Simulation summary

## WN (P63mc)
DFT (PBE) results
volume per atom: 11.9 A^3/atom
observed: WN (P-6m2): volume = 10.23 Å³/atom (diffraction)

## Pb2HfSnO6 (P4/mmm), at 8 GPa
DFT (PBEsol) results
volume per atom: 13.1 A^3/atom

## In2GaAlO6 (Cm), +3% (001) biaxial strain
SevenNet-0 (machine-learned potential) results
volume per atom: 12.8 A^3/atom

## Al4PAs2Sb (R3m)
DFT (r2SCAN) results
volume per atom: 23.8 A^3/atom

## tetragonal zirconium oxide
r2SCAN+SOC results
volume per atom: 11.3 A^3/atom
observed: volume = 11.13 Å³/atom (diffraction)

## TaGe (F-43m)
rev-vdW-DF2 results
volume per atom: 25.0 A^3/atom

## zinc tin trioxide (R3c), -1.2% (0001) biaxial strain
DFT (PBE) results
volume per atom: 11.6 A^3/atom

## rock-salt yttrium monobismuthide (Fm-3m)
DFT-LDA results
volume per atom: 29.2 A^3/atom